Cl in Cmce, at 6 GPa | r2SCAN+D3(BJ) | volume 20 Å³/atom; vs measured: Cl (Cmce) at ambient pressure: volume 27.89 Å³/atom (55 K, diffraction)
hexagonal SnTe in P6₃/mmc, #194, started as wurtzite | SevenNet-l3i5 (machine-learned potential) | volume 41 Å³/atom; vs measured: SnTe (Fm-3m): volume 31.45 Å³/atom (diffraction)
hexagonal MgAlB₄ in P6/mmm, #191 | PET-MAD-S 1.6 (machine-learned potential) | volume 9 Å³/atom
monoclinic CuI₂ in C2/m, #12 | LDA | volume 29 Å³/atom
tetragonal Sn₂ZrPbO₆ in P4mm, #99, at 5 GPa | MACE-MPA-0+D3(BJ) (machine-learned potential) | volume 14 Å³/atom
MgHgGe2P4 in I-4, -2.4% uniaxial strain along [001] | HSE06 | volume 22 Å³/atom
monoclinic AuCu₄Ag₂In₂ in C2/m, #12 | SOGGA | volume 15 Å³/atom
hexagonal NiAuPd₃Al in P6̄m2, #187 | optPBE-vdW | volume 15 Å³/atom
orthorhombic LaPdInGa₂ in Imm2, #44 | r²SCAN | volume 22 Å³/atom
Ga5Al2P3Sb4 in R3m, +1% biaxial strain in the (0001) plane | MACE-MPA-0 (machine-learned potential) | volume 26 Å³/atom
cubic Mg₆TiSe₈ in Fm3̄m, #225 | r²SCAN | volume 21 Å³/atom
monoclinic C₁₆H₁₂O₂ in P2₁, #4 | r2SCAN+D3(BJ)-ATM | volume 10 Å³/atom
cubic TeSe in F4̄3m, #216 | PBEsol | volume 36 Å³/atom
triclinic C₂₃H₂₅NO₄ in P1̄, #2 | optB88-vdW (remark: doubtful: the cell isn't fully relaxed) | volume 9 Å³/atom; vs measured: volume 9.66 Å³/atom (173 K, diffraction)
rhombohedral Mn₃CdO₄ in R3̄m, #166 | PBEsol | volume 11 Å³/atom
tetragonal Ta₄NbMo₅ in P4/mmm, #123 | PBEsol | volume 16 Å³/atom